Computed values

According to PBEsol, WSiC2 [P3m1] has a density of states at the Fermi level of 0.261 states/eV per atom and a mean Fermi velocity of 4.701 10⁵ m/s.
At the PBE level, RuIr₃Sn₄ [R3] shows a density of states at the Fermi level of 0.748 states/eV per atom.
According to r2SCAN, HfN [P-6m2] has a density of states at the Fermi level of 0.867 states/eV per atom and a mean Fermi velocity of 3.194 10⁵ m/s.
According to PBE+D3(BJ), SnSSe [P6₃mc] has a density of states at the Fermi level of 0.376 states/eV per atom.
According to PBE, rock-salt TiN [Fm-3m] has a density of states at the Fermi level of 0.431 states/eV per atom and a mean Fermi velocity of 7.007 10⁵ m/s.
At the PBEsol level, Pb2HfTaO6 [Fm-3m] shows a density of states at the Fermi level of 0.447 states/eV per atom.
According to LDA, HfTiN2 [Pmmn] (at 4.5 GPa) has a density of states at the Fermi level of 0.293 states/eV per atom.
According to WC, γ-TiCu [P4/nmm] (+1% biaxial strain in the (100) plane) has a density of states at the Fermi level of 0.625 states/eV per atom and a mean Fermi velocity of 3.928 10⁵ m/s.
According to LDA, SnCl₃ [P-31m] has a density of states at the Fermi level of 0.861 states/eV per atom.
At the LAK level, ordered Nb₀.₅Ta₀.₅ [Cmmm] (on the lattice of NbW) shows a density of states at the Fermi level of 1.250 states/eV per atom and a mean Fermi velocity of 5.924 10⁵ m/s.
At the PBEsol level, Ni [Fm-3m] shows a density of states at the Fermi level of 1.701 states/eV per atom, a mean Fermi velocity of 2.881 10⁵ m/s, a spin polarisation near the Fermi level of -80.75 %, a shear modulus (Hill average) of 107.5 GPa, a Young's modulus (Hill average) of 278.6 GPa and an elastic constant C11 of 316.6 GPa. In the lab, it shows a shear modulus of 76 GPa (fcc), a Young's modulus of 200 GPa (fcc) and a C11 of 248.1 GPa (single crystal, 300 K).
At the PBEsol level, Pt [Fm-3m] shows a density of states at the Fermi level of 1.951 states/eV per atom and a mean Fermi velocity of 4.260 10⁵ m/s.
According to AM05, face-centered cubic W has a density of states at the Fermi level of 1.338 states/eV per atom.
At the WC level, cubic perovskite SrNbO3 [Pm-3m] (remark: doubtful: the k-mesh, or the interpolation on it, may be too coarse) shows a density of states at the Fermi level of 0.253 states/eV per atom.
According to r2SCAN+rVV10, Ga₂NP [P3m1] (+3% biaxial strain in the (0001) plane) has a density of states at the Fermi level of 0.061 states/eV per atom.
At the LDA level, VC [P63/mmc] (started as wurtzite) shows a density of states at the Fermi level of 0.684 states/eV per atom, a mean Fermi velocity of 3.668 10⁵ m/s and an energy relative to the rocksalt structure of 163.4 meV/atom.
At the LDA level, Cr₂Fe₂Ni [Fmm2] shows a density of states at the Fermi level of 0.967 states/eV per atom, a spin polarisation near the Fermi level of 0.10 % and a largest spin moment on one atom of 2.277 μB.
According to PBEsol, omega-Ti has a density of states at the Fermi level of 0.912 states/eV per atom.
According to r2SCAN, YInN₂ [P4/mmm] has a density of states at the Fermi level of 0.006 states/eV per atom.
At the SCAN level, WReS₂Se₂ [P-6m2] (at 6 GPa) (remark: doubtful) shows a density of states at the Fermi level of 0.306 states/eV per atom.
According to RPBE, PbRuO3 [Pm-3m] (at 5 GPa) has a density of states at the Fermi level of 0.490 states/eV per atom, a spin polarisation near the Fermi level of -10.34 % and a largest spin moment on one atom of 1.115 μB.
According to WC, NiS [Fm-3m] (+0.5% biaxial strain in the (001) plane) has a density of states at the Fermi level of 0.653 states/eV per atom and a mean Fermi velocity of 6.928 10⁵ m/s.
According to PBE, In2TeS [R-3m] has a density of states at the Fermi level of 0.508 states/eV per atom and a mean Fermi velocity of 7.833 10⁵ m/s.
According to RPBE, CuPt-ordered In₀.₅Ga₀.₅Sb [R3m] has a density of states at the Fermi level of 0.007 states/eV per atom.
According to PBEsol, PdSi [Pmmn] has a density of states at the Fermi level of 0.245 states/eV per atom and a mean Fermi velocity of 7.217 10⁵ m/s.
At the PBEsol level, CrCoSb₄ [P2/m] shows a density of states at the Fermi level of 0.421 states/eV per atom, a spin polarisation near the Fermi level of -49.61 % and a largest spin moment on one atom of 1.897 μB.
According to r2SCAN, ordered W₀.₅Mo₀.₅N [Pmm2] (+1.5% biaxial strain in the (010) plane) has a density of states at the Fermi level of 0.545 states/eV per atom and a mean Fermi velocity of 5.181 10⁵ m/s.
According to LDA, PtNiGeSi [Pmn2₁] (+2.25% shear strain between [100] and [010]) has a density of states at the Fermi level of 0.313 states/eV per atom.
According to PBE, SnGe [F-43m] (at 1.5 GPa) has a density of states at the Fermi level of 0.035 states/eV per atom.
According to PBEsol, Bi₂Ga₂AlN₅ [I-4m2] (on the lattice of In2Ga2AlN5) has a density of states at the Fermi level of 0.233 states/eV per atom.
According to PBE, ordered NiSi₀.₂₅Ge₀.₇₅ [R3] has a density of states at the Fermi level of 0.324 states/eV per atom.
According to r2SCAN+D3(BJ), InGaSe2Te [R3m] has a density of states at the Fermi level of 0.262 states/eV per atom.